Computed values

With PET-OMat-S (machine-learned potential), we obtain for CaSnSe2 (R-3m) a ΔEf of -1.19 eV atom⁻¹.
With PET-OMAD-S (machine-learned potential), we obtain for hexagonal YRu₆P₄ (P-6m2) a ΔEf of -0.83 eV atom⁻¹.
Calculations on monoclinic Ca₂HfNbSb₄ (P2/m) with rVV10 yield a density of states within about 0.2 eV of the Fermi energy of 0.592 states/eV per atom.
With SOGGA, we obtain for cubic Nb₃Mo (Fm-3m) an atomic volume of 16.7 Å³/atom.
With DFT-PBEsol, we obtain for tetragonal TaZnAg (P4/nmm) a wavenumber of the lowest-lying optical phonon at the Brillouin zone centre (negative if imaginary) of 55.26 cm^-1.
With PET-OMat-S (machine-learned potential), we obtain for Ba4N2HBr (R-3m) a Hill-averaged shear modulus GH of 17.05 GPa, a Hill-averaged Young's modulus of 43.62 GPa, a C11 of 61.79 GPa, a C12 of 22.77 GPa, a C13 of 19.20 GPa and a C33 of 51.81 GPa.
Calculations on hexagonal AlB₂ (P6/mmm) (+0.5% [0001] uniaxial strain) with DFT (r2SCAN) (remark: without LO-TO splitting) yield a highest-frequency Γ mode without LO–TO splitting of 1003 cm^-1. In the lab, unstrained AlB2 (hexagonal AlB2-type, P6/mmm) shows a highest zone-centre phonon of 980 cm⁻¹ (Raman scattering).
With r2SCAN0, we obtain for InAsSSe3 (P1) an atomic volume of 28.7 Å³/atom.
With vdW-DF2, we obtain for cubic In₄BiSb₃ (P-43m) (uniaxially strained by +2.4% along [001], zero transverse strain) a wavenumber of the lowest-lying optical phonon at the Brillouin zone centre (negative if imaginary) of 29.78 cm^-1.
With MACE-MPA-0 (machine-learned potential), we obtain for hexagonal TiSiC₂ (P6₃mc) (-1.5% (10-10) biaxial strain) a strain energy Es of 3.540 meV atom⁻¹ and an average in-plane stress (σxx + σyy)/2 (tensile > 0) of -3.388 GPa.
With DFT-PBEsol, we obtain for LaYO2F2 (P4mm) an atomic volume of 14.4 Å³/atom.
With hybrid DFT (HSE06), we obtain for orthorhombic Ba₃SrCa₄Sb₄ (Amm2) an atomic volume of 37.2 Å³/atom.
Calculations on tetragonal Sc₂RuPd (P4/mmm) with r2SCAN+SOC yield an average band velocity magnitude at EF of 5.388 10⁵ m/s.
With SevenNet-l3i5 (machine-learned potential), we obtain for rhombohedral Cd₃Zn₄Te₇ (R3m) a wavenumber of the lowest-lying optical phonon at the Brillouin zone centre (negative if imaginary) of 18.00 cm^-1.
Calculations on AlBN2 (Pmc21) (-3.6% biaxial strain in the (100) plane, other dimensions held) with hybrid DFT (HSE06) yield a calculated VBM–CBM gap of 6.12 eV.
Calculations on hexagonal LaPt₃Al₂ (P6/mmm) with PET-OMAD-S (machine-learned potential) (remark: without LO-TO splitting) yield a highest-frequency Γ mode without LO–TO splitting of 366 cm^-1.